First-principles data

* Ga2Al2PBi3 [Amm2]: r²SCAN E_form -0.1 eV atom⁻¹
* In2SrP2 [R-3m]: PET-OMat-S (machine-learned potential) (remark: without LO-TO splitting) ω_max(Γ) 270 cm^-1
* In4P2AsSb [P3m1], (0001) in-plane biaxial strain of -2%: WC elastic strain energy 9.413 meV per atom, average in-plane stress (tensile positive) -2.469 GPa
* Ba2CdCu [R3m]: MACE-MPA-0 (machine-learned potential) volume per atom 42 A^3/atom
* In4P3As [P3m1], +0.8% uniaxial strain parallel to [0001]: HSE06 theoretical VBM–CBM gap 1.0 eV
* Ba3As2Sb [P-62m]: r²SCAN E_form -1.3 eV atom⁻¹
* Ni3CoFe2 [P2/m]: PBEsol+SOC magnetic moment per atom 1.5 μ_B/atom
* CdZn3Be2Se2Te4 [C2]: r²SCAN ⟨dNN⟩ (Be site, 4-fold coordination) 2.420 Å
* Zr2AuGa [Pmmm]: PET-OMat-S (machine-learned potential) E_form -0.5 eV atom⁻¹
* La3NiO [Pm-3m]: SG4 bulk modulus B0 74 GPa
* Sn2NiAuPd [P3m1], (10-10) in-plane biaxial strain of +1%, no out-of-plane cell relaxation: HSE06 minimum optical phonon frequency ω_min at the Γ point (imaginary modes negative) 54.58 cm^-1
* Ag3BaSi [R3m]: r²SCAN E_form -0.2 eV atom⁻¹
* AlGa2Ir3 [P4/mmm], (001) in-plane biaxial strain of -0.75%: HSE06 minimum optical phonon frequency ω_min at the Γ point (imaginary modes negative) 74.52 cm^-1
* Ga2S2Se [Imm2]: BEEF-vdW E_form -0.7 eV atom⁻¹
* CaAl2S4 [R-3m]: LDA bulk modulus B0 44 GPa
* Pt3Hf2Ca [P4/mmm]: AM05 E_form -1.0 eV atom⁻¹
* YLa3O6 [P3m1]: TASK theoretical VBM–CBM gap 5.3 eV
* chalcopyrite beryllium silicon nitride: r²SCAN volume per atom 8 A^3/atom; vs measured: BeSiN2 (Pna21): volume = 8.36 Å³/atom (diffraction)
* Ti4NbCo5 [P4/mmm], at 3 GPa: PBEsol magnetic moment per atom 0.2 μ_B/atom
* V6GeAs [Pm-3]: PET-OMat-S (machine-learned potential) (remark: without LO-TO splitting) ω_max(Γ) 262 cm^-1
* ZnNiRhCa2 [Cm]: SOGGA11 N(E) within ~0.4 eV of EF 0.667 states/eV per atom
* Ti2PdAl3 [R-3m], on the lattice of Zr2PdAl3: PBEsol (remark: without LO-TO splitting) ω_max(Γ) 456 cm^-1
* Rb2NaMgF6 [Fm-3m]: HSE06 (remark: doubtful: the average over energy may be far from the value at the Fermi level itself, and can even change the other way) N(E) within ~0.2 eV of EF 1.179 states/eV per atom
* AlCdRbBr6 [P312]: PET-OMAD-S (machine-learned potential) C44 6.40 GPa, Hill-averaged Poisson ratio 0.305, longitudinal acoustic velocity (polycrystalline average) 2.563 km s⁻¹, polycrystalline transverse sound velocity 1.358 km s⁻¹, Debye temperature (elastic) 139.5 K